Computed values

Crystal, Symmetry, System, Theory, Result, expt.
MoHfCN, #156, -, DFT-LDA, lattice constant a 2.953 Å; lattice constant c 5.699 Å; density 11.59 g/cm³; mean distance to the nearest neighbour 2.186 Å, -
GeTi3O8, Cmmm, -, DFT (PBEsol), lattice constant a 6.434 Å; lattice constant b 6.443 Å; lattice constant c 5.870 Å; density 4.698 g/cm³; mean distance to the nearest neighbour 1.921 Å, -
CaLiP, #189, (0001) in-plane biaxial strain of -1%, DFT (PBEsol), lattice constant a 6.840 Å; lattice constant c 4.127 Å; density 2.323 g/cm³; mean distance to the nearest neighbour 2.724 Å; shortest distance from Li to its first shell of neighbours 2.622 Å; longest distance from Li to its first shell of neighbours 3.251 Å, -
NiPS3, #12, [100] axis strained uniaxially by +1%, PBE+D3(BJ), lattice constant a 5.806 Å; lattice constant b 9.935 Å; lattice constant c 6.447 Å; density 3.478 g/cm³; mean distance to the nearest neighbour 2.114 Å; shortest distance from S to its first shell of neighbours 2.039 Å, NiPS3 (C2/m): a = 5.81 Å (on the paper's own axes)
AgLi3C2O6, #12, pressurized to 12 GPa, DFT (PBE), lattice constant a 8.417 Å; lattice constant b 5.125 Å; lattice constant c 5.540 Å; density 3.827 g/cm³; mean distance to the nearest neighbour 1.555 Å; mean distance from the Ag site to its 6 nearest neighbours 2.387 Å, -
NbTaP2, #25, (001) in-plane biaxial strain of -3%, DFT (PBEsol), lattice constant a 3.216 Å; lattice constant b 3.217 Å; lattice constant c 11.64 Å; density 9.257 g/cm³; mean distance to the nearest neighbour 2.484 Å; shortest distance from P to its first shell of neighbours 2.481 Å, -
ZnCa4O5, #139, [001] axis strained uniaxially by +1.6%, DFT (PBE), lattice constant a 3.371 Å; lattice constant c 23.86 Å; density 3.744 g/cm³; mean distance to the nearest neighbour 2.287 Å; shortest distance from Zn to its first shell of neighbours 2.214 Å; longest distance from Zn to its first shell of neighbours 2.384 Å, -
DyV2Fe5Co5, Imm2, -, DFT (PBE), lattice constant a 4.643 Å; lattice constant b 8.377 Å; lattice constant c 8.398 Å, -